tetragonal Cu2PtAl3 (space group P4/mmm, #123) by EAM (force field) (remark: doubtful: it relaxed to a cell whose proportions differ from the given one's by over 8%) → lowest optical phonon at the zone centre (negative if imaginary) 82.01 cm⁻¹
antifluorite K2O (space group Fm-3m) by r²SCAN+D4 → volume 21.3 Å³ per atom; vs experiment: volume = 22.22 Å³/atom (diffraction)